compound	space group	case	functional	result	expt.
In$_{2}$ScN$_{3}$	Cmc2$_{1}$, #36	-	PET-OMAD-S+D3(BJ) (machine-learned potential)	isotropic shear modulus μ (Hill approximation) 42.45 GPa; E$_{VRH}$ 116.0 GPa; ν$_{VRH}$ 0.366; polycrystalline longitudinal sound velocity 5.812 km/s; polycrystalline transverse sound velocity 2.672 km/s; Debye temperature Θ$_{D}$ from the average sound velocity 365.6 K	-
NbMoRh$_{6}$	P-6m2, #187	-	SevenNet-0 (machine-learned potential)	isotropic shear modulus μ (Hill approximation) 56.27 GPa; E$_{VRH}$ 156.8 GPa; elastic stiffness coefficient c$_{11}$ 315.8 GPa; elastic stiffness coefficient c$_{12}$ 204.5 GPa; elastic stiffness coefficient c$_{13}$ 200.4 GPa; elastic stiffness coefficient c$_{33}$ 359.9 GPa	-
niobium arsenide	I4$_{1}$md, #109	-	MACE-MPA-0 (machine-learned potential)	isotropic shear modulus μ (Hill approximation) 96.13 GPa; E$_{VRH}$ 244.1 GPa; elastic stiffness coefficient c$_{11}$ 323.8 GPa; elastic stiffness coefficient c$_{12}$ 144.8 GPa; elastic stiffness coefficient c$_{13}$ 115.6 GPa; elastic stiffness coefficient c$_{33}$ 225.5 GPa	-
Ti$_{2}$CN	P4/mmm, #123	-	SevenNet-0 (machine-learned potential)	isotropic shear modulus μ (Hill approximation) 159.2 GPa; E$_{VRH}$ 398.3 GPa; elastic stiffness coefficient c$_{11}$ 475.9 GPa; elastic stiffness coefficient c$_{12}$ 196.3 GPa; elastic stiffness coefficient c$_{13}$ 128.3 GPa; elastic stiffness coefficient c$_{33}$ 539.0 GPa	Ti2CN (alloy, Fm-3m): Young's modulus 430 GPa (sound velocity)
Ti2GaSi	P63/mmc	-	PET-OMAD-S (machine-learned potential)	isotropic shear modulus μ (Hill approximation) 21.67 GPa; E$_{VRH}$ 60.76 GPa; elastic stiffness coefficient c$_{11}$ 102.5 GPa; elastic stiffness coefficient c$_{12}$ 99.94 GPa; elastic stiffness coefficient c$_{13}$ 98.10 GPa; elastic stiffness coefficient c$_{33}$ 159.0 GPa	-
InAlCO	P6$_{3}$mc, #186	-	MACE-MPA-0 (machine-learned potential)	isotropic shear modulus μ (Hill approximation) 66.12 GPa; E$_{VRH}$ 174.6 GPa; elastic stiffness coefficient c$_{11}$ 271.5 GPa; elastic stiffness coefficient c$_{12}$ 116.1 GPa; elastic stiffness coefficient c$_{13}$ 93.64 GPa; elastic stiffness coefficient c$_{33}$ 305.2 GPa	-
CuPt-type InGaAs$_{2}$	-	-	MACE-MPA-0 (machine-learned potential)	isotropic shear modulus μ (Hill approximation) 22.91 GPa; E$_{VRH}$ 60.10 GPa; elastic stiffness coefficient c$_{11}$ 89.17 GPa; elastic stiffness coefficient c$_{12}$ 36.63 GPa; elastic stiffness coefficient c$_{13}$ 30.63 GPa; elastic stiffness coefficient c$_{33}$ 105.2 GPa	-
La$_{3}$AlB	Pm-3m, #221	lattice fixed to that of La$_{3}$AlC	PET-OMat-S (machine-learned potential)	isotropic shear modulus μ (Hill approximation) 17.58 GPa; E$_{VRH}$ 47.43 GPa; elastic stiffness coefficient c$_{11}$ 75.49 GPa; elastic stiffness coefficient c$_{12}$ 40.87 GPa; elastic stiffness coefficient c$_{44}$ 17.75 GPa; ν$_{VRH}$ 0.349	-
In$_{2}$TeSe	P6$_{3}$mc, #186	-	DFT-LDA	isotropic shear modulus μ (Hill approximation) 13.42 GPa; E$_{VRH}$ 34.52 GPa; elastic stiffness coefficient c$_{11}$ 61.62 GPa; elastic stiffness coefficient c$_{12}$ 19.51 GPa; elastic stiffness coefficient c$_{13}$ 13.45 GPa; elastic stiffness coefficient c$_{33}$ 35.80 GPa	-
PdAuZn$_{2}$Ge$_{2}$	R3m, #160	-	PET-OMat-S (machine-learned potential)	isotropic shear modulus μ (Hill approximation) 9.35 GPa; E$_{VRH}$ 27.09 GPa; elastic stiffness coefficient c$_{11}$ 105.1 GPa; elastic stiffness coefficient c$_{12}$ 81.84 GPa; elastic stiffness coefficient c$_{13}$ 78.08 GPa; elastic stiffness coefficient c$_{33}$ 110.9 GPa	-
PdCd	P-6m2	-	CHGNet 0.3.0 (machine-learned potential)	isotropic shear modulus μ (Hill approximation) 15.21 GPa; E$_{VRH}$ 43.56 GPa; elastic stiffness coefficient c$_{11}$ 111.8 GPa; elastic stiffness coefficient c$_{12}$ 92.56 GPa; elastic stiffness coefficient c$_{13}$ 97.64 GPa; elastic stiffness coefficient c$_{33}$ 192.6 GPa	-
Sn$_{3}$Si	P-4m2, #115	-	DFT-LDA	isotropic shear modulus μ (Hill approximation) 33.45 GPa; E$_{VRH}$ 83.17 GPa; elastic stiffness coefficient c$_{11}$ 102.6 GPa; elastic stiffness coefficient c$_{12}$ 22.20 GPa; elastic stiffness coefficient c$_{13}$ 37.36 GPa; elastic stiffness coefficient c$_{33}$ 87.28 GPa	-